r2SCAN predicts that TiV2NbSi8 (Pmm2) (-2% biaxial strain in the (001) plane) has a DOS within ~0.4 eV of EF of 0.433 states/eV per atom and a mean biaxial stress (tension positive) of -7.938 GPa.

PET-OMat-S (machine-learned potential) predicts that GdY (R-3m) (remark: not the ground state) has an average volume per atom of 32.6 Å³ per atom.

r2SCAN gives AlBC (P-6m2) (remark: doubtful) a length of lattice vector c of 4.454 angstrom.

revPBE gives Zn3InAlO6 (R3m) an effective mass of electrons of 0.19 m0.

PBE gives beta-MoGe2 (under biaxial strain of -0.5% in the (001) plane) (remark: without LO-TO splitting) a maximum zone-center phonon frequency (no LO-TO splitting) of 258 cm^-1.

PBEsol gives CsCl-type TlBr (Pm-3m) a density of 7.878 g/cm^3, a mean nearest-neighbour (NN) spacing of 3.389 angstrom, a lattice parameter a of 3.913 angstrom and an average of the 8 shortest interatomic distances from the Br site of 3.389 angstrom. Experiment gives TlBr (Pm-3m) a density of 7.557 g/cm³ (cubic, 290.3 K) and a = 3.97 Å (cubic).

PBE gives CaCN2 (R-3m) (+2.4% uniaxial strain along [11-20], other dimensions held) (remark: without LO-TO splitting) a maximum zone-center phonon frequency (no LO-TO splitting) of 2036 cm^-1. As measured, unstrained CaCN2 (R-3m) has a highest zone-centre phonon of 2031 cm⁻¹ (powder, IR absorption).

PBEsol predicts that Ga2AlP3 (P3m1) (under biaxial strain of -1% in the (0001) plane) has a strain perpendicular to the (0001) plane of 0.511 %.

GFN1-xTB (tight binding) predicts that Al3GaP4 (P-43m) (-1.5% uniaxial strain along [001]) has an average volume per atom of 21.5 Å³ per atom.

PET-OMat-S (machine-learned potential) gives GeBi2Te4 (R3m) (remark: doubtful: it includes the strain energy of another functional's geometry) a formation energy from the elements of -0.17 eV atom⁻¹. In experiments on GeBi2Te4 (R-3m), the formation enthalpy is -114 kJ/mol.

PBE+D3(BJ) predicts that Sn4S2Se3Te3 (P3m1) has an average volume per atom of 26.2 Å³ per atom.

PET-MAD-S 1.6+D3(BJ) (machine-learned potential) gives NaSb (P2_1/c) ((100) biaxial strain, ε∥ = -2.4%, ε⊥ = 0) an E_strained − E_unstrained of 6.672 meV per atom and a mean biaxial stress (tension positive) of -1.688 GPa.

r2SCAN gives Mn2AuZn (P4/mmm) a DOS within ~0.4 eV of EF of 0.442 states/eV per atom and a largest local spin magnetic moment μ_spin of 4.135 μB.

GW (G0W0@PBEsol) gives Cu2InGaO4 (P-3m1) a calculated minimum vertical band gap of 2.269 eV.

HSE06@PBE gives SnGeSb4S8 (C2/m) a calculated Eg of 0.78 eV.

r2SCAN predicts that Ti7NbC4 (R3m) (remark: doubtful: it includes the strain energy of another functional's geometry) has a formation energy from the elements of -0.76 eV atom⁻¹.